Computed values

Sb$_4$Te$_2$S [R$\bar{3}$m]
functional: LDA
average volume per atom: 28.9 Å^3/atom

SmNiRuGe$_2$ [I$\bar{4}$m2], 1.5 GPa
functional: r2SCAN
remark: doubtful: the cells may be in different spin or electronic states, so their differences needn't come from the stated change
average volume per atom: 17.3 Å^3/atom

HfRhGe [Pnma]
functional: PBEsol+DMFT
highest long-lived on-site d-electron moment in the paramagnetic (PM) phase: 0.041 μB
largest instantaneous d-shell magnetic moment: 1.216 μB
QP mass enhancement: 1.047

Ni$_8$CuAu$_3$ [P$\bar{6}$m2], 6 GPa
functional: GAM
remark: doubtful
total magnetic moment per atom: 0.35 μ_B/atom

Co$_2$PdSiO$_4$ [Fmm2], (001)-plane biaxial strain: +3%
functional: r2SCAN
lattice parameter a: 6.803 Å
unit cell dimension c: 8.154 Å
density: 5.541 g/cm^3
average nearest-neighbor distance ⟨d$_{NN}$⟩: 1.807 Å
minimum distance from O to its nearest neighbors: 1.635 Å
distance from O to its farthest first-shell neighbor: 1.644 Å

Ag$_4$MnNiGe$_2$S$_8$ [Amm2]
functional: PET-OMat-S (machine-learned potential)
average volume per atom: 21.6 Å^3/atom

LaCu$_2$BiO$_2$Te$_2$ [Cmm2], Cmm2-ordered
functional: SOGGA
remark: doubtful: it includes the strain energy of another functional's geometry
total-energy difference E − E(ordered P4mm): -4.196 meV per atom

Ta$_2$Ti$_2$S$_6$TeSe [Cm]
functional: PBEsol
enthalpy of formation: -1.13 eV per atom

Hf$_4$V$_5$ [I4/mmm]
functional: r2SCAN
density of states within about 0.2 eV of the Fermi energy: 1.101 states/eV per atom
spin polarisation of the electronic states near the Fermi level: -34.95 %
largest on-site spin moment: 2.008 μB

SmLuSi [I4/mmm]
functional: SevenNet-l3i5 (machine-learned potential)
enthalpy of formation: -0.56 eV per atom

Pt$_3$HfTeSe$_7$ [P3m1], 1 GPa
functional: MN15-L
calculated band gap: 0.00 eV

LuPd$_3$ [Pm$\bar{3}$m]
functional: SCAN
density of states within about 0.2 eV of the Fermi energy: 0.593 states/eV per atom
Fermi velocity averaged over the Fermi surface: 4.171 10⁵ m/s

hexagonal Mn$_3$Ge [P6$_3$/mmc], under uniaxial strain of -0.75% in the [0001] direction
functional: MS-PBEl
density of states within about 0.2 eV of the Fermi energy: 0.627 states/eV per atom
spin polarisation of the electronic states near the Fermi level: -10.87 %
largest on-site spin moment: 3.266 μB
experiment: unstrained Mn3Ge (D0_19, P63/mmc): ordered moment 2.4 μB (for Mn, 77 K, composition Mn3.4Ge)

CoAu$_7$ [I4/mmm]
functional: PET-OMat-S (machine-learned potential)
remark: not the ground state
average volume per atom: 17.2 Å^3/atom

rock salt yttrium arsenide [Fm$\bar{3}$m]
functional: LDA
density of states within about 0.2 eV of the Fermi energy: 0.116 states/eV per atom
isotropic shear modulus μ (Hill approximation): 58.84 GPa
Hill Young's modulus E$_H$: 145.2 GPa
single-crystal elastic constant C11: 222.2 GPa
single-crystal elastic constant C12: 25.45 GPa
single-crystal elastic constant C44: 41.14 GPa

Sc6As4TeS [C2/m]
functional: PBEsol
average volume per atom: 20.1 Å^3/atom

Ca2Ag3Ga [R-3m]
functional: SevenNet-l3i5 (machine-learned potential)
enthalpy of formation: -0.34 eV per atom

Mg$_2$PN$_3$ [Cmce]
functional: DSH
calculated band gap: 5.17 eV
experiment: Mg2PN3 (Cmc21): band gap 5.0 eV (powder, diffuse reflectance)

tellurium tetrabromide (TeBr$_4$) [I4$_1$/amd]
functional: LDA
calculated band gap: 2.27 eV

Ga$_2$Al$_4$AsSb$_5$ [Pmm2]
functional: MS-B86bl
calculated minimum vertical band gap: 0.841 eV

LaPdAs [P$\bar{6}$m2]
functional: r2SCAN
θ$_D$ from elastic constants: 272.0 K

MoCu [Pmma]
functional: optB88-vdW
density of states within about 0.2 eV of the Fermi energy: 0.732 states/eV per atom
Fermi velocity averaged over the Fermi surface: 3.858 10⁵ m/s

Li$_2$Tl$_2$SiS$_6$ [Cc]
functional: SevenNet-0 (machine-learned potential)
enthalpy of formation: -0.65 eV per atom

Gd$_2$Cu$_2$S$_5$ [P4$_2$/m]
functional: PBEsol
average volume per atom: 19.7 Å^3/atom

C$_{38}$H$_{22}$ [P2$_1$/c], 2 GPa
functional: HSE06+D3
calculated minimum vertical band gap: 1.963 eV
directionally averaged hole effective mass (harmonic mean): 2.597 mₑ

MnAgCu$_2$ [R$\bar{3}$m], 15 GPa
functional: OFR2
calculated band gap: 0.00 eV

RbKNaSb [P$\bar{6}$m2]
functional: r2SCAN
longitudinal wave speed c$_L$ in a polycrystal: 3.090 km/s
shear sound speed (polycrystalline): 1.813 km/s
θ$_D$ from elastic constants: 175.5 K

Sr3PtIn3Sn2 [P-62m], -1% uniaxial strain along [0001]
functional: PBEsol
average volume per atom: 26.8 Å^3/atom

MnCo$_2$B$_4$ [Immm]
functional: LDA
average volume per atom: 7.3 Å^3/atom

VHg [Pm$\bar{3}$m]
functional: MACE-MPA-0 (machine-learned potential)
remark: not the ground state
enthalpy of formation: 0.48 eV per atom

In$_2$AlPAs$_2$ [P3m1], 1.5 GPa
functional: SCAN
effective mass of electrons: 0.07 mₑ

Ga$_2$AlN$_2$Sb [P6$_3$mc], 1.5 GPa
functional: EV93
remark: doubtful
density of states within about 0.4 eV of the Fermi energy: 0.196 states/eV per atom